compound, space group, system, functional, "calculated direct gap E_g,dir [eV]", experimental value
Mg2Zn3O5, No. 8, -, r2SCAN0, 4.403, "Zn0.6Mg0.4O (alloy, wurtzite, P63mc): optical gap = 4.35 eV (film, 298 K, approximate, excitonic absorption edge, barrier layers, optical transmittance)"
LiScIrSb, F-43m, -, HSE06 hybrid DFT, 1.542, -
RbLi2F3, No. 139, -, evGW@r2SCAN, 12.91, -
Ga2PAs, P3m1, +3.38% shear strain between [11-20] and [1-100], PBE0-1/3, 2.620, "GaP0.5As0.5 (alloy, F-43m): smallest direct gap = 2.04 eV (polycrystal, 1e+17 carriers per cm³, 300 K, electroreflectance)"
YNbO4, No. 141, -, B1WC, 5.543, "YNbO4 (monoclinic fergusonite, C2/c): band gap = 4.55 eV (powder, UV-vis diffuse reflectance)"
GaPSiSe, No. 156, -, HSE06+D3(BJ), 2.348, -
ScInAl2N4, C2/m, at 6 GPa, HSE06 hybrid DFT, 3.296, -
Sn4S7Se, R3m, at 3 GPa, DFT (PBEsol), 0.707, -
HfTi3Si2C6, No. 156, "(0001) biaxial strain, ε = -1.5%", HSE06 hybrid DFT, 1.367, -
GaAl2N3, No. 71, pressure: 2 GPa, DSH, 4.935, "GaAl2N3 (alloy, P63mc): band gap = 4.87 eV (film, optical transmittance and reflectance)"
Ga3Al2P2Sb3, No. 160, under +2.25% shear between [11-20] and [1-100], mBEEF, 0.454, -
4H-ZnS, P63mc, at 7.5 GPa, HSE06 hybrid DFT, 3.743, "ZnS (4H, P63mc) at ambient pressure: band gap = 3.85 eV"